Calculations on MoRu2Ni [No. 187] with DFT (PBEsol) yield a cell volume per atom of 13.2 Å³/atom.

Calculations on Ba2BiNbO6 [P4/mmm] with DFT (PBE) yield a cell volume per atom of 16.3 Å³/atom.

With DFT (PBE), we obtain for ordered Ta0.5Nb0.5MnRu2 [No. 166] a cell volume per atom of 14.9 Å³/atom.

With DFT (PBEsol), we obtain for wurtzite InN [P63mc] (+0.75% biaxial strain in the (10-10) plane) a cell volume per atom of 15.6 Å³/atom. In experiments on unstrained InN (P63mc), the volume is 15.39 Å³/atom (diffraction).

Calculations on B2 AlRh [Pm-3m] with DFT (r2SCAN) yield a cell volume per atom of 13.2 Å³/atom.

With DFT (PBEsol), we obtain for Mg2PtZn [No. 123] a cell volume per atom of 16.2 Å³/atom.

With DFT (PBEsol), we obtain for yttrium oxide (Y2O3) [No. 191] (starting from the P321 structure) a cell volume per atom of 18.2 Å³/atom. In experiments on Y2O3 (Ia-3), the volume is 15.07 Å³/atom (298 K, diffraction).

With PET-OMat-S (machine-learned potential), we obtain for MgCu3O4 [No. 156] a cell volume per atom of 11.8 Å³/atom.